Q: What does WC give for La4Rh4InGa (space group C2/m)?
A: The theoretical band gap is 0.00 eV.

Task: estimate the BEEF-vdW result for B₂AsN (space group R3m).
Answer: theoretical band gap 0.00 eV

Q: What does rSCAN give for ZrNbN (space group P4/nmm)?
A: The theoretical band gap is 0.00 eV.

Task: estimate the hybrid DFT (HSE06) result for YNi2Ge2 (space group I4/mmm).
Answer: theoretical band gap 0.00 eV

Task: estimate the hybrid DFT (HSE06) result for FePd5 (space group P4/mmm).
Answer: theoretical band gap 0.00 eV

Q: What does DFT (r2SCAN) give for a sheet of TiS2?
A: The theoretical band gap is 0.36 eV.

Q: What does hybrid DFT (HSE06) give for In₃Ru (space group P4₂/mnm) (+1.5% biaxial strain parallel to (110))?
A: The theoretical band gap is 0.55 eV.

Task: estimate the HSE03 result for Ta₃HfSiC₂ (space group Cmcm).
Answer: theoretical band gap 0.00 eV

Q: What does hybrid DFT (HSE06) give for WNiCoCu (space group F-43m)?
A: The theoretical band gap is 0.00 eV.

Q: What does hybrid DFT (HSE06) give for AlCoFe (space group I4mm) (lattice fixed to that of FeCoGa)?
A: The theoretical band gap is 0.00 eV.

Task: estimate the hybrid DFT (HSE06) result for Au₄HfScSi₂ (space group Amm2) (-1.6% biaxial strain parallel to (001)).
Answer: theoretical band gap 0.00 eV

Task: estimate the HSE06+D3 result for C₆H₇FO₃ (space group P1).
Answer: theoretical band gap 6.77 eV

Task: estimate the DFT (LDA) result for ZnHgMg₂S₄ (space group Cm) (+3% biaxial strain parallel to (010)).
Answer: theoretical band gap 1.02 eV

Task: estimate the DFT-PBEsol result for TiRu6Si5 (space group Cmmm) (+1% uniaxial strain along [010]).
Answer: theoretical band gap 0.00 eV

Q: What does hybrid DFT (HSE06) give for HfZrSnS6 (space group P3m1)?
A: The theoretical band gap is 0.00 eV.

Q: What does r²SCAN+SOC give for ordered Mg₀.₂₅Zn₀.₇₅Pd (space group P4/mmm)?
A: The theoretical band gap is 0.00 eV.

Task: estimate the rMS-RPBEl result for Al₃In₅As₅Sb₃ (space group R3m).
Answer: theoretical band gap 0.00 eV

Task: estimate the PBE0 result for Sc2GeO4 (space group Fd-3m).
Answer: theoretical band gap 3.98 eV

Task: estimate the DFT-PBEsol result for Pb3ZnHg2Te6 (space group Cmmm).
Answer: theoretical band gap 0.00 eV

In experiments on ZnO0.5S0.5 (alloy), the band gap is 2.6 eV (films by pulsed laser deposition and ALD).
Q: What does B1WC give for Zn₂OS (space group I4̄2d)?
A: The theoretical band gap is 2.35 eV.

Q: What does DFT-PBEsol give for FeHfBC (space group P4/nmm) ((001)-plane biaxial strain: +4.5%, cell clamped out of plane) (remark: not the ground state)?
A: The theoretical band gap is 0.00 eV.

Experimentally, BeTe (zincblende, F-43m) at ambient pressure has a band gap of 2.7 eV.
Q: What does N12 give for NiAs-type BeTe (space group P6₃/mmc) (10 GPa)?
A: The theoretical band gap is 0.00 eV.

Task: estimate the HISS result for PdFe₅ (space group P3̄m1).
Answer: theoretical band gap 0.00 eV

Q: What does WC give for K2LiCrH6 (space group P-3m1)?
A: The theoretical band gap is 2.25 eV.